Computed values

Calculations on a zinc atom occupying an indium lattice site ($\mathrm{Zn_{In}}$) in ordered Sc$_{0.6}$In$_{0.4}$N (space group C2/m, #12) (1/6 substitution) with LDA (VWN) yield a computed largest eigenvalue gap in the neighborhood of the Fermi level of 1.360 eV and a computed energy of the lowest unoccupied state relative to the highest occupied state of 0.000 eV.
With DFT (PBE), we obtain for an oxygen atom occupying a nitrogen lattice site ($\mathrm{O_{N}}$) (next to 3 In and 1 Sc) in ordered In$_{0.5}$Sc$_{0.25}$Al$_{0.25}$N (space group Pm, #6) (with 25% oxygen) a computed largest eigenvalue gap in the neighborhood of the Fermi level of 0.478 eV and a computed energy of the lowest unoccupied state relative to the highest occupied state of 0.000 eV.
Calculations on SnZrC$_{2}$ (space group P3m1, #156) with HSE06 hybrid DFT yield a computed largest eigenvalue gap in the neighborhood of the Fermi level of 1.120 eV and a computed energy of the lowest unoccupied state relative to the highest occupied state of 1.120 eV.
Calculations on neutral antisite bismuth on the tellurium sublattice ($\mathrm{Bi_{Te}}$) (site 1 of 4) in Bi$_{4}$SnTe$_{7}$ (space group P$\bar{3}$m1, #164) (supercell size: 36 atoms) with LAK yield a computed largest eigenvalue gap in the neighborhood of the Fermi level of 0.601 eV and a computed energy of the lowest unoccupied state relative to the highest occupied state of 0.000 eV.
Calculations on a neutral Pb interstitial in Pb2Si3C5 (space group C2) (30-atom cell) with HSE06@PBE yield a computed largest eigenvalue gap in the neighborhood of the Fermi level of 0.784 eV and a computed energy of the lowest unoccupied state relative to the highest occupied state of 0.784 eV.
Calculations on a neutral gallium vacancy ($\mathrm{V_{Ga}}$) in GaAgBeS$_{3}$ (space group P$\bar{1}$, #2) (supercell size: 36 atoms) with AM05 yield a computed largest eigenvalue gap in the neighborhood of the Fermi level of 1.118 eV and a computed energy of the lowest unoccupied state relative to the highest occupied state of 0.000 eV.
Calculations on WMoSe2Te2 (space group P-6m2) with HSE06@PBE yield a computed largest eigenvalue gap in the neighborhood of the Fermi level of 0.841 eV and a computed energy of the lowest unoccupied state relative to the highest occupied state of 0.841 eV.
Calculations on neutral antisite sulfur on the selenium sublattice ($\mathrm{S_{Se}}$) in a sheet of PtSSe (supercell size: 36 atoms) with DFT (PBE) yield a computed largest eigenvalue gap in the neighborhood of the Fermi level of 1.557 eV and a computed energy of the lowest unoccupied state relative to the highest occupied state of 1.557 eV.
With DFT (PBEsol), we obtain for Li$_{2}$SiO$_{3}$ (lithium metasilicate) (space group Cmc2$_{1}$, #36) a computed largest eigenvalue gap in the neighborhood of the Fermi level of 5.154 eV and a computed energy of the lowest unoccupied state relative to the highest occupied state of 5.154 eV.
With PBEsol+D3(BJ), we obtain for 4H-zinc sulfide (space group P6$_{3}$mc, #186) a computed largest eigenvalue gap in the neighborhood of the Fermi level of 2.193 eV and a computed energy of the lowest unoccupied state relative to the highest occupied state of 2.193 eV. As measured, it has a band gap of 3.85 eV (4H).
With PBE+D3(BJ), we obtain for neutral interstitial calcium ($\mathrm{Ca_{i}}$) in Mg$_{4}$Ca$_{2}$AsN$_{3}$ (space group Cm, #8) (supercell size: 50 atoms) a computed largest eigenvalue gap in the neighborhood of the Fermi level of 0.438 eV and a computed energy of the lowest unoccupied state relative to the highest occupied state of 0.438 eV.
With HSE06 hybrid DFT, we obtain for a nickel atom occupying a cadmium lattice site ($\mathrm{Ni_{Cd}}$) (site 2 of 3) in Cd$_{3}$ZnMg$_{2}$O$_{6}$ (space group Cm, #8) (1/6 substitution) (remark: doubtful) a computed largest eigenvalue gap in the neighborhood of the Fermi level of 1.652 eV.
Calculations on ordered Sn$_{0.25}$Ge$_{0.5}$Si$_{0.25}$O$_{2}$ (space group C2/m, #12) with DFT (PBE) yield a computed largest eigenvalue gap in the neighborhood of the Fermi level of 1.665 eV and a computed energy of the lowest unoccupied state relative to the highest occupied state of 1.665 eV.
Calculations on an antimony atom occupying a silicon lattice site ($\mathrm{Sb_{Si}}$) (site 5 of 5) in ordered Ge$_{0.5}$Si$_{2.5}$N$_{4}$ (space group Pm, #6) (with 10% antimony) with DFT (PBEsol) yield a computed largest eigenvalue gap in the neighborhood of the Fermi level of 1.840 eV and a computed energy of the lowest unoccupied state relative to the highest occupied state of 0.000 eV.
Calculations on Ga2Al3NP4 (space group Cm) with r2SCAN meta-GGA yield a computed largest eigenvalue gap in the neighborhood of the Fermi level of 1.444 eV and a computed energy of the lowest unoccupied state relative to the highest occupied state of 1.444 eV.
With DFT (PBEsol), we obtain for a silicon atom occupying a nitrogen lattice site ($\mathrm{Si_{N}}$) (site 2 of 2) in AlSc$_{2}$N$_{3}$ (space group Immm, #71) (-1.5% biaxial strain in the (001) plane (cubic {110}), 16.7% Si substitution) a computed largest eigenvalue gap in the neighborhood of the Fermi level of 0.421 eV and a computed energy of the lowest unoccupied state relative to the highest occupied state of 0.000 eV.
With r²SCAN+D3(BJ), we obtain for a silicon atom occupying a phosphorus lattice site ($\mathrm{Si_{P}}$) in InPS$_{4}$ (space group C2, #5) (doped at 1 in 5, biaxially strained by +0.75% in the (100) plane) (remark: doubtful: the moment doesn't fit the electron count, so bands are partly filled on this k-mesh) a computed largest eigenvalue gap in the neighborhood of the Fermi level of 2.723 eV and a computed energy of the lowest unoccupied state relative to the highest occupied state of 0.000 eV. Experimentally, undoped InPS4 (I-4) has a band gap of 3.44 eV.
Calculations on Br substituting for S (site 1 of 4) in KCrAs2S7 (space group C2) (1 in 21) with HSE06 hybrid DFT yield a computed largest eigenvalue gap in the neighborhood of the Fermi level of 0.806 eV, a computed energy of the lowest unoccupied state relative to the highest occupied state of 0.279 eV, a total magnetic moment per cell of 8 μ_B and a largest on-site spin moment of 2.922 μ_B.
With DFT (PBE), we obtain for a silicon atom occupying an indium lattice site ($\mathrm{Si_{In}}$) in ordered InGa$_{0.5}$Al$_{0.5}$O$_{3}$ (space group P$\bar{6}$m2, #187) (1/6 substitution) a computed largest eigenvalue gap in the neighborhood of the Fermi level of 1.442 eV and a computed energy of the lowest unoccupied state relative to the highest occupied state of 0.000 eV.
With HSE06@PBE, we obtain for neutral antisite magnesium on the zinc sublattice ($\mathrm{Mg_{Zn}}$) in ordered Mg$_{0.5}$Zn$_{0.5}$O (space group R$\bar{3}$m, #166) (supercell size: 28 atoms) a computed largest eigenvalue gap in the neighborhood of the Fermi level of 4.627 eV and a computed energy of the lowest unoccupied state relative to the highest occupied state of 4.627 eV. Experiment gives Mg0.5Zn0.5O (alloy) a band gap of 4.5 eV (film, metastable solid solution).
Calculations on a neutral magnesium vacancy ($\mathrm{V_{Mg}}$) (site 2 of 2) in Mg$_{2}$GeO$_{4}$ (magnesium orthogermanate) (space group P$\bar{3}$m1, #164) (supercell size: 28 atoms) with PBE0 yield a computed largest eigenvalue gap in the neighborhood of the Fermi level of 3.632 eV, a computed energy of the lowest unoccupied state relative to the highest occupied state of 0.000 eV, a total magnetic moment per cell of 2 μ_B and a largest on-site spin moment of 0.302 μ_B. Experimentally, Mg2GeO4 (spinel, Fd-3m) has an optical gap of 5.1 eV (film, spectroscopic ellipsometry).
Calculations on wurtzite silicon carbide (+1.5% biaxial strain in the (0001) plane) with PBE+D3 yield a computed largest eigenvalue gap in the neighborhood of the Fermi level of 2.636 eV and a computed energy of the lowest unoccupied state relative to the highest occupied state of 2.636 eV. Experiment gives unstrained SiC (2H, P63mc) a band gap of 3.2 eV.
With B3LYP, we obtain for a neutral oxygen vacancy ($\mathrm{V_{O}}$) (site 2 of 4) in ordered Mg$_{2}$Hf$_{0.5}$Ti$_{0.5}$O$_{4}$ (space group P222$_{1}$, #17) (supercell size: 28 atoms) a computed largest eigenvalue gap in the neighborhood of the Fermi level of 3.142 eV and a computed energy of the lowest unoccupied state relative to the highest occupied state of 2.085 eV.
Calculations on a neutral sulfur vacancy ($\mathrm{V_{S}}$) in ordered Cd$_{0.5}$Mg$_{0.5}$S$_{0.5}$Se$_{0.5}$ (space group R3m, #160) (supercell size: 28 atoms) with DFT (PBE) yield a computed largest eigenvalue gap in the neighborhood of the Fermi level of 1.653 eV and a computed energy of the lowest unoccupied state relative to the highest occupied state of 1.653 eV.